DFT results

orthorhombic Ca<sub>3</sub>Ni<sub>9</sub>Zn<sub>4</sub>In<sub>2</sub> in Amm2, orthorhombic by DFT (r2SCAN) => calculated band-gap energy 0.0 eV
portlandite slaked lime by r2SCAN+D3 => volume 10 A^3/atom; vs experiment: volume = 11.04 Å³/atom (diffraction)
orthorhombic Gd<sub>2</sub>MgTe<sub>4</sub> in Imma, orthorhombic by DFT (r2SCAN) (remark: the magnetic order is undecided) => net spin moment 0.0 μB/atom
Ge2W5As2Te10 in P3m1 by r2SCAN+rVV10 => mass per unit volume 8.51 g/cm3, energy above the lowest-energy combination of other phases 49 meV atom⁻¹, E<sub>coh</sub> 4.33 eV per atom
tetragonal FeCo<sub>3</sub> in P4/mmm, tetragonal by DFT (r2SCAN) => net spin moment 2.2 μB/atom
rhombohedral ScMnCoNi<sub>3</sub> in R3m, rhombohedral by DFT (r2SCAN) => volume 13 A^3/atom
EuNbO4 in C2/c by hybrid DFT (HSE06) => calculated band-gap energy 3.3 eV; vs experiment: optical gap = 4.73 eV (from a fit that allows for excitons, at an unstated temperature, by diffuse reflectance, on a powder)
NbO-type tungsten mononitride, no spin by DFT (r2SCAN) => enthalpy of formation -0.5 eV per atom; vs experiment: WN (phase not stated): formation enthalpy = -24 kJ/mol
hexagonal KZnP in P6<sub>3</sub>/mmc, hexagonal by hybrid DFT (HSE06) => calculated band-gap energy 1.8 eV
K2Ge2O5 in R3 by DFT (r2SCAN) => enthalpy of formation -1.9 eV per atom
tetragonal Mn<sub>2</sub>OI<sub>2</sub> in I4/mmm, tetragonal by r2SCAN+U+rVV10 => calculated band-gap energy 2.4 eV
B1 lanthanum phosphide by derived from VASP (BEEF-vdW) and from the RPA on formation and cohesion (on PBEsol's orbitals) => shift in formation energy E<sub>f</sub> on going from DFT to RPA -0.07 eV per atom